First-principles data

With r²SCAN+D4, we obtain for Hf₃Te₂ (I4/mmm) a shear modulus of 34 GPa and a Young's modulus of 83 GPa. With DFT-r2SCAN, we obtain for B2 YRh a magnetic moment of 0.0 μB/atom. Calculations on PbSn₃Te₄ (R3m) (no spin) with HSEsol yield a calculated least direct gap of 0.28 eV and a density of 6.99 g/cm³. With DFT-r2SCAN, we obtain for a PbTi₂O₆(101̄) slab (C2/m) an ionization potential of 7.3 eV. With r²SCAN0, we obtain for MgGa₇Rh₈F₄₈ (R3̄) a density of 5.04 g/cm³. With RPBE, we obtain for an Er₂Rh₂Al(001) slab (Immm) an adsorption energy of C by RPBE of 2.60 eV. Calculations on RbMgBO3 (P213) with DFT-r2SCAN yield a shear modulus of 27 GPa and a Young's modulus of 71 GPa. Calculations on LaSeF (P63/mmc) with DFT-HSE06 yield a calculated least direct gap of 2.63 eV and a calculated band gap with spin-orbit coupling of 2.47 eV. When LaSeF (P63/mmc) is measured, the band gap is 2.81 eV (powder, diffuse reflectance). Calculations on HfSnO₄ (Cmmm) with DFT-HSE06 yield a calculated least direct gap of 4.17 eV. With r²SCAN+rVV10, we obtain for calcium orthogermanate (Ca₂GeO₄) (Imma) a density of 3.91 g/cm³, an energy above competing phases of 82 meV/atom and a cohesive energy of 5.61 eV/atom. As measured, Ca2GeO4 (α) has a density of 3.62 g/cm³. With DFT-r2SCAN, we obtain for Cs₄RuO₄ (C2/m) a shear modulus of 12 GPa and a Young's modulus of 31 GPa. With DFT-r2SCAN, we obtain for Zr₈C₃O₂ (C2/m) a bulk modulus of 170 GPa. With r²SCAN+U, we obtain for GeV₃O₉ (Cc) a formation energy of -2.2 eV/atom. Calculations on a SrCd₂Sb₂(101̄2) slab (P3̄m1) with r²SCAN+rVV10 yield a surface energy of 0.6 J/m2. With the study of adsorption in HSE06+D4 (starting from r²SCAN+rVV10's structures), we obtain for an α-tin monosulfide(100) slab (Pnma) an adsorption energy of H by HSE06+D4 of 1.44 eV. Calculations on Lu11Y12PdO24(O2)12 (Cm) with DFT-r2SCAN yield a largest atomic moment of 0.54 μB and a magnetisation of 0.01 T. Calculations on ScMoGe (I4/mmm) with DFT-r2SCAN yield a formation energy of -0.6 eV/atom. With r²SCAN+rVV10, we obtain for MgBe2Te3 (Cmc21) a density of 4.57 g/cm³, an energy above competing phases of 33 meV/atom and a cohesive energy of 3.45 eV/atom. Calculations on a neutral S vacancy (V_S) in BaGa₂SiS₆ (P1) (S-rich) with DFT-r2SCAN yield a formation energy of 2.1 eV. Calculations on a BiScSe₃(001) slab (P2₁/m) with r²SCAN+rVV10 yield a surface energy of 0.4 J/m2. Calculations on La6NbO12 (R-3) with r²SCAN+rVV10 yield a density of 6.14 g/cm³, an energy above competing phases of 57 meV/atom, a cohesive energy of 7.02 eV/atom and a states at Fermi level of 0.51 per eV per atom. With DFT-HSE06, we obtain for Sn₂Te₅ (C2/m) a calculated least direct gap of 0.95 eV and a calculated band gap with spin-orbit coupling of 0.68 eV. Calculations on a MgGa₂GeN₄(110) slab (I4̄2m) with DFT-r2SCAN (remark: from the mean of two faces 0.9 eV apart) yield a semilocal ionisation energy of 6.02 eV and a semilocal electron affinity of 3.43 eV. With DFT-r2SCAN, we obtain for ScTi (Pbcm) a density of 3.59 g/cm³, an energy above competing phases of 46 meV/atom, a cohesive energy of 4.31 eV/atom and a states at Fermi level of 0.27 per eV per atom. Calculations on Mo replacing Al (Mo_Al) in Zn₂AlO₂N (Cmc2₁) with the study of a defect (r²SCAN, against HSE06's band edges) yield a defect's formation energy in mid-gap, under the growth that favours it of 2.02 eV. Calculations on a ZrSi₂O₆(100) slab (C2/c) (against: InP) with HSE06, as a correction to r²SCAN yield an ionisation energy by HSE06 of 9.64 eV and an electron affinity by HSE06 of 2.85 eV. Calculations on NaSmGeO4 (Pnma) with DFT-HSE06 (remark: 4f levels left out) yield a calculated least direct gap of 5.53 eV and a calculated band gap with spin-orbit coupling of 5.38 eV. Calculations on a Mn₂VO₅(100) slab (C2/c) with r²SCAN+rVV10 yield an ionization potential of 5.5 eV. With r²SCAN+rVV10, we obtain for Sc7Ni2Te2 (Imm2) an elongation of the equilibrium shape of 1.27, a flatness of the equilibrium shape of 1.02, a share of the equilibrium shape on its main form of face of 39 %, a mean surface energy of the equilibrium shape of 1.16 J/m², a formation energy of a 5 nm particle of -0.500 eV per atom and a sphericity of the equilibrium shape of 0.93. With DD-r²SCANH with spin-orbit coupling, we obtain for Zn4O3S (I-42m) a calculated band gap of 3.0 eV. Calculations on benitoite-type BaSi₄O₉ with DFT-r2SCAN (remark: with most of the surface rearranged) yield an elongation of the equilibrium shape of 1, a flatness of the equilibrium shape of 1.08, a share of the equilibrium shape on its main form of face of 74 %, a mean surface energy of the equilibrium shape of 1.192 J/m², a formation energy of a 5 nm particle of -2.981 eV per atom and a sphericity of the equilibrium shape of 0.92. With r²SCAN+U, we obtain for 2H-cuprous ferrite (P6₃/mmc) a shear modulus of 50 GPa and a Young's modulus of 136 GPa.